Calculated properties

TaW2MoSi8 (space group Cmmm) was studied in MS0, where its computed Eg equals 0.00 eV.

NaTlCu2Te2 (space group P-3m1) was studied in B1WC, where its computed Eg equals 1.20 eV.

Within HSE06 hybrid DFT, Cu2ZnTiS2Se2 (space group Fmm2) is found to have a computed Eg of 1.34 eV.

InGa2P3 (space group I-4m2) was studied in HSEsol, where its computed Eg equals 1.99 eV.

Within HSE06+D3(BJ), PtSSe (space group C2/m) (under biaxial strain of +2.4% in the (100) plane, other dimensions fixed) is found to have a computed Eg of 0.96 eV.

Within HSE06 hybrid DFT, L12 NiAu3 (space group Pm-3m) is found to have a computed Eg of 0.00 eV.

Within HSE06 hybrid DFT, BeCd2S3 (space group P3m1) is found to have a computed Eg of 2.53 eV.

Within RS-DDH, CsI2 (space group C2/m) is found to have a computed Eg of 3.06 eV.

Within HSE06+D3(BJ), TaWSe3S (space group Pm) (ε_biax = -1.5% in the (001) plane) is found to have a computed Eg of 0.00 eV.

Within HISS, Ta2CuPdAl2 (space group C2/m) is found to have a computed Eg of 0.00 eV.

Within HSE06 hybrid DFT, Fr6H2BrCl3 (space group Cm) is found to have a computed Eg of 3.55 eV.

Within TASK, CdZnSSe (space group P-4m2) is found to have a computed Eg of 2.50 eV. Experiment gives Cd0.5Zn0.5S0.5Se0.5 (wurtzite, P63mc) a band gap of 2.43 eV (film, 300 K, optical transmission).